crystal, space group, case, method, remark, electron work function [eV], expt.
orthorhombic CoFe, Cmmm, "(100) face, 5.6 Å thick film", r2SCAN meta-GGA, -, 3.76, -
diyttrium carbide electride, R-3m, "(11-20) face, 5.4 Å thick film", r2SCAN meta-GGA, -, 2.97, "Y2C (R-3m): work function = 2.9 eV (polycrystal, photoelectron spectroscopy)"
GaAlPSb, R3m, "(11-20) surface, 6.1 Å film", DFT (PBEsol), -, 4.78, -
orthorhombic HfZrSiGe, Pmn21, "(100) face, 7.6 Å thick film", DFT (PBEsol), -, 3.62, -
orthorhombic W2MoSi6, C222, "(001) face, 19.8 Å thick film", r2SCAN meta-GGA, -, 4.15, -
monoclinic Co2Ag2Al3, Cm, "(010) face, 4.3 Å thick film", DFT (PBE), -, 4.17, -
rhombohedral Ti2CN, R-3m, "(10-10) face, 5.2 Å thick film", DFT (PBE), -, 3.96, -
tetragonal InLiO, P4/mmm, "(110) face, 8.6 Å thick film", DFT (PBEsol), -, 4.02, -
Li9Al4, P-1, "(100) surface, 8.7 Å film", DFT (PBE), -, 3.53, -
orthorhombic W3Mo2, Fmmm, "(010) face, 8.9 Å thick film", DFT (PBEsol), -, 4.85, -
orthorhombic Mn2GaB, Pmn21, "(010) face, 19.4 Å thick film", DFT (PBEsol), -, 4.50, -
MnP-type palladium monosilicide, -, "(001) face, 12.2 Å thick film", DFT-LDA, -, 4.78, -
B2 TiCo, Pm-3m, "(110) surface, 6.3 Å film", vdW-DF, -, 3.75, -
B1 scandium monosulfide, -, "(110) face, 7.3 Å thick film", DFT-LDA, -, 3.44, -
palladium, -, "(111) surface slab, ca. 9 Å thick, outermost palladium exchanged for cobalt", DFT (PBE), -, 4.78, -
dimanganese arsenide, -, "(100) surface slab, ca. 7 Å thick, outermost manganese exchanged for iron", DFT (PBEsol), -, 4.34, -
rhombohedral TaSeTe, R3m, "free-standing 2D crystal, 3L", DFT (PBEsol), doubtful, 5.29, -
hexagonal close-packed lutetium, -, "(0001) face, 5.5 Å thick film", DFT (PBEsol), -, 3.31, Lu (P63/mmc): work function = 3.14 eV (thermionic)
orthorhombic W3GeSi5, Fmm2, "(010) face, 13.8 Å thick film", DFT (PBE), -, 4.36, -
tetragonal CoNiSi4, P4/mmm, "(101) face, 12.4 Å thick film", DFT (PBE), -, 4.89, -
monoclinic CoNiI4, C2/m, "free-standing 2D crystal, 2L", rev-vdW-DF2, -, 4.99, -
rhombohedral TaNbC2, R-3m, "(10-10) face, 5.4 Å thick film", r2SCAN meta-GGA, -, 4.13, -
CoNiGeSi, P21, "(001) surface, 13.6 Å film", DFT (PBEsol), -, 4.57, -
ZrRuP, Pnma, "(010) surface, 5.8 Å film", r2SCAN meta-GGA, -, 4.02, -